PBE+D3(BJ) gives a free-standing 2D crystal of ScNbPTe2 (R3m) (layer count 3) (remark: doubtful) a work function of 4.57 eV.
PBE+D3(BJ) gives a substitutional Bi impurity at the Se site (Bi_Se) (site 1 of 2) in NbSeTe (P-6m2) (1/12 substitution) a lattice constant a of 3.494 Å, a lattice constant c of 26.53 Å, a mean distance from the doped site to its 3 nearest neighbours of 2.988 Å and a change in volume per atom of 0.489 %.
MACE-MPA-0 (machine-learned potential) predicts that HfGeO4 (I41/a) has a formation energy of -2.78 eV per atom.
DFT-PBE predicts that a (0001)-oriented NiSi2 surface (P-3m1) (21.2 Å slab) has a density of states within about 0.2 eV of the Fermi level of 0.435 states/eV per atom.
DFT-PBE gives Mg2SnS4 (Pnma) a lattice constant a of 13.10 Å, a lattice constant b of 7.594 Å and a lattice constant c of 6.269 Å. Measurements on it find a = 12.967, b = 7.511, c = 6.226 Å (single crystal, 296 K, single-crystal X-ray diffraction, on the paper's own axes).
MACE-MPA-0 (machine-learned potential) predicts that Mg substituting for Li in LiPt2 (Fd-3m) (1 in 8) has a substitution energy of -0.50 eV.
DFT-PBE gives a (010)-oriented In2GaAlAs4 surface (Cm) (10.4 Å slab) an ionization energy of 4.98 eV.
DFT (LDA) gives ordered Sn0.5Ge0.5O2 (Cmmm) a lattice constant a of 6.387 Å, a lattice constant b of 6.493 Å, a lattice constant c of 3.034 Å, a density of 6.740 g/cm³, a mean distance to the nearest neighbour of 1.910 Å and a mean distance from Ge to its 6 nearest neighbours of 1.906 Å.
PET-OMAD-S (machine-learned potential) predicts that a (100)-oriented InB2P3 surface (Imm2) (5.1 Å slab) has a surface energy of 1.06 J/m².
DFT (LDA) gives the (101) surface plane of rutile (TiO2) (9.9 Å slab) (remark: doubtful: it includes the strain energy of another functional's geometry) a surface energy of 1.36 J/m². In experiments on TiO2 (rutile, P42/mnm), the mean surface energy is 2.2 J/m² (anhydrous surface).
HSE06@PBE gives a (001)-oriented beta-GaAlO3 surface (22.0 Å slab) an ionization energy of 8.14 eV.
optB88-vdW gives a free-standing 2D crystal of 3R-MoSe2 (layer count 1) an electron effective mass of 0.54 electron masses.
PBEsol+D3 predicts that a free-standing 2D crystal of GeP has an electron affinity of 3.92 eV.
DFT-PBEsol predicts that Ti2VC3 (Immm) has a mean distance from V to its 6 nearest neighbours of 2.100 Å.
DFT-PBEsol predicts that a neutral Sn vacancy (6-fold site) in spinel Sn3N4 (Fd-3m) (28-atom cell) (remark: doubtful) has a net spin moment of the cell of 4.002 μB.
MACE-MPA-0 (machine-learned potential) predicts that Mg2SO (I-42d) has a volume of 17.5 Å³ per atom.
PET-MAD-S 1.6 (machine-learned potential) predicts that Ti2C (R-3m) has a formation energy of -0.79 eV per atom.
PBE0@PBE gives the (100) surface of GeSiO4 (Cmmm) (6.1 Å film) an ionization energy of 9.97 eV.
r2SCAN+rVV10 gives a substitutional Se impurity at the Br site (Se_Br) in α-BeBr2 (1/20 substitution) a theoretical widest gap near the Fermi level of 4.045 eV and a theoretical gap between filled and empty levels of 1.467 eV.
DFT (LDA) predicts that Ti2Nb2C3N (I4/mmm) has a density of states within about 0.4 eV of the Fermi level of 0.326 states/eV per atom and an energy of mixing from TiNbN2 and TiNbC2 in the P4/mmm structure of -34.16 meV/atom.
PET-OMAD-S (machine-learned potential) gives the (010) surface of HfTiSi2 (P21/m) (5.6 Å film) a surface energy of 2.04 J/m².
DFT-PBE gives a neutral native Ge interstitial (Ge_i) in Ge2Sb2Te5 (Cm) (36-atom cell, μi = μi(pure element)) (remark: doubtful) a formation energy of -0.01 eV.
DFT (LDA) gives the (110) surface of Heusler TiFe2Sn (Fm-3m) (8.4 Å film) (remark: doubtful: it includes the strain energy of another functional's geometry) a surface energy of 2.43 J/m².
DFT-PBEsol predicts that a neutral O vacancy in MgZnO2 (R-3m) (28-atom cell) has a mean outward shift of the defect site's first shell of neighbours of -0.072 Å and a largest shift of a host atom of 0.241 Å.
vdW-DF-cx gives a substitutional Mn impurity at the Ni site (Mn_Ni) in NiCu2 (Fm-3m) (1/8 substitution) (remark: doubtful: it includes the strain energy of another functional's geometry) a substitution energy of 0.61 eV.
DFT-PBE gives a neutral missing Si atom (V_Si) (site 3 of 5) in SnSi5C6 (P3m1) (48-atom cell, μi = μi(pure element)) (remark: doubtful: it includes the strain energy of another functional's geometry) a formation energy of 6.75 eV.
DFT-r2SCAN predicts that the (110) surface of L10 NiFe (P4/mmm) (8.7 Å film) has a magnetic moment of 1.82 μB per atom.
SCAN predicts that a free-standing 2D crystal of Bi2Te2Se (R-3m) (layer count 2) has an ionization energy of 5.17 eV.
MACE-MPA-0 (machine-learned potential) predicts that a (110)-oriented PtNiCu2 surface (Pmm2) (6.3 Å slab) has a surface energy of 1.38 J/m².
optB88-vdW gives a neutral missing N atom (V_N) in TiHfCN (R3m) (28-atom cell, μi = μi(pure element)) (remark: doubtful: it includes the strain energy of another functional's geometry) a formation energy of 3.42 eV.
DFT (LDA) gives TiVSi4 (F222) (remark: doubtful: it includes the strain energy of another functional's geometry) a formation energy of -0.55 eV per atom.
DFT-PBE gives S substituting for As (site 1 of 2) in Al5P3As2 (R3m) (1 in 8) a lattice constant a of 3.948 Å, a lattice constant c of 48.17 Å, a mean distance from the doped site to its 4 nearest neighbours of 2.457 Å and a change in volume per atom of -0.996 %.